Calculated properties

At the r²SCAN level, ordered CsCaP0.5As0.5 in P4mm, No. 99 (in the Cs2Sr2PAs lattice) shows a calculated band gap of 1.6 eV.
According to PBEsol+SOC, V2CoMg in F-43m has a density of states within about 0.2 eV of the Fermi level of 0.517 states/eV per atom, a largest spin moment on one atom of 1.922 μB and a largest orbital moment on one atom, in size of 0.023 μB.
At the GGA-PBEsol level, Sb4MnSe8 in R-3m (+1.6% biaxial strain in the (0001) plane) shows a net magnetic moment of 0.3 μB per atom.
At the HSE level, tetragonal GdNbO4 (biaxially strained by +1.2% in the (001) plane) shows a calculated band gap of 5.5 eV. Experiment gives unstrained GdNbO4 (monoclinic fergusonite, C2/c) a band gap of 4.93 eV (powder, UV-vis diffuse reflectance).
At the r²SCAN level, FeLaO3 in Imma, No. 74 shows a net magnetic moment of 1.0 μB per atom. In experiments on FeLaO3 (orthorhombic perovskite, Pnma), the saturation moment per atom is 0.0088 μB (single crystal, in a saturating field, weak ferromagnetic moment of canted antiferromagnet).
According to r2SCAN+rVV10, Ni2Si6Ti in P-3m1, No. 164 (biaxially strained by -2% in the (0001) plane) has a calculated band gap of 0.0 eV.
According to PET-MAD-S 1.6 (machine-learned potential), Ca3N2 in R-3c, No. 167 has a volume of 18 Å³ per atom.
At the GGA-PBEsol level, C2Si2Y3 in I4/mmm, No. 139 (remark: without LO-TO splitting) shows a highest zone-center phonon frequency of 801 cm⁻¹.
According to HSE, CHg2LaOs2 in P4/mmm, No. 123 has a volume of 18 Å³ per atom.
According to GGA-PBEsol, EuNi4Sb2 in I4/mcm, No. 140 has a net magnetic moment of 1.0 μB per atom.
At the r²SCAN level, Ti2Cu3 in I4/mmm (+1.5% shear strain between [001] and [100]) shows a density of states within about 0.2 eV of the Fermi level of 0.537 states/eV per atom, a spin polarisation near the Fermi level of -18.37 % and a largest spin moment on one atom of 0.516 μB.
According to PET-OMat-S (machine-learned potential), BaAg2SnSi in I4mm has a lowest optical phonon at the zone centre (negative if imaginary) of 39.13 cm⁻¹.
According to MACE-MPA-0 (machine-learned potential), V3Co2Pt in P4/mmm has a formation energy of -0.3 eV per atom.
According to mBEEF, CaPt2Au4 in I4/mmm (+2.4% uniaxial strain along [110]) has a calculated band gap of 0.0 eV.
According to HSE, Co6Fe3Ni2Pd4 in Cm, No. 8 (Cm ordering, 67% unlike pairs) (remark: doubtful: it includes the strain energy of another functional's geometry) has a formation energy of -0.1 eV per atom.
According to r²SCAN, Sc2Hf5ZrN8 in I4/mmm (at 6 GPa) has a lattice constant a of 6.342 Å, a lattice constant c of 8.968 Å, a density of 10.92 g/cm³, a mean distance to the nearest neighbour of 2.229 Å, a shortest distance from Sc to its first shell of neighbours of 2.242 Å and a longest distance from Sc to its first shell of neighbours of 2.242 Å.
According to rev-vdW-DF2, C2F4 in P21/c, No. 14 has a calculated smallest direct gap of 4.820 eV.
At the r²SCAN level, Al2NiRu2 in I4mm, No. 107 shows a density of states within about 0.2 eV of the Fermi level of 0.977 states/eV per atom.
According to BEEF-vdW, MgMnPd6 in I4mm, No. 107 (remark: doubtful: it includes the strain energy of another functional's geometry) has a formation energy of -0.4 eV per atom.
According to PET-OMat-S (machine-learned potential), Au4Ba2InSi3 in P-4m2, No. 115 has a volume of 23 Å³ per atom.
According to PBEsol+DMFT, LaNi2O4 in I41/a has a largest lasting moment of a d shell in the paramagnet of 1.360 μB, a largest instantaneous moment of a d shell of 1.606 μB and a mass enhancement of the quasiparticles of 6.785.
According to GGA-PBEsol, Mn3Ni in P-4m2, No. 115 has a volume of 10 Å³ per atom.
According to DD-r2SCANH, SnAt2 in R-3m (on the lattice of PbAt2) has a calculated band gap of 1.9 eV.
According to Stillinger-Weber (force field), ordered Cd0.6Hg0.4Se0.8Te0.2 in Imm2, No. 44 has a volume of 29 Å³ per atom.